First-principles data

Q: What does r²SCAN give for cubic trivanadium silicide (-3% uniaxial strain along [110], other dimensions held)?
A: The density of states within about 0.2 eV of the Fermi level is 1.318 states/eV per atom, the energy relative to the unstrained cell is 8.769 meV/atom and the uniaxial stress, positive in tension is -8.576 GPa.

Task: estimate the PET-OMat-S (machine-learned potential) result for ScNbFe4 in No. 216.
Answer: formation energy -0.2 eV per atom

Q: What does GGA-PBEsol give for SrCaCdS3 in No. 15?
A: The electron effective mass is 0.26 electron masses.

Task: estimate the HSE12s result for Ga2AlNAs2 in No. 119 (at 2.5 GPa).
Answer: calculated smallest direct gap 0.821 eV

Task: estimate the Stillinger-Weber (force field) result for Cd3Zn3S2Se4 in No. 156 (remark: without LO-TO splitting).
Answer: highest zone-center phonon 419 cm⁻¹

Task: estimate the PET-OMAD-S (machine-learned potential) result for InBiO4 in No. 13 (+1.5% biaxial strain in the (001) plane) (remark: without LO-TO splitting).
Answer: highest zone-center phonon 623 cm⁻¹

Q: What does r²SCAN give for HfGaAs in No. 129?
A: The resistivity from phonons at 300 K (in the basal plane) is 33.87 μΩ cm, the resistivity from phonons at 300 K (along c) is 47.73 μΩ cm, the electron-phonon coupling constant λ is 1.187 and the electrons' mean free path at 300 K is 3.182 nm.

Task: estimate the DFT-LDA result for AgAuHgSiSeTe3 in No. 1.
Answer: calculated band gap 0.0 eV

In experiments on unstrained Fe3Si (Fm-3m), the volume is 11.34 Å³/atom (diffraction).
Q: What does r2SCAN+rVV10 give for gupeiite (triiron silicide) (-3.6% uniaxial strain along [110])?
A: The volume is 11 Å³ per atom.

Task: estimate the DFT-LDA result for SnSi4 in C2/m (on the lattice of GeSi4).
Answer: density of states within about 0.2 eV of the Fermi level 0.042 states/eV per atom

Task: estimate the r2SCAN+D3(BJ) result for CsRbNa2Ti2O6 in Amm2.
Answer: calculated band gap 4.0 eV

Q: What does HSE03 give for Fe3GaAl2 in No. 123 (remark: doubtful: it relaxed to a cell whose proportions differ from the given one's by over 8%)?
A: The lowest optical phonon at the zone centre (negative if imaginary) is 111.0 cm⁻¹.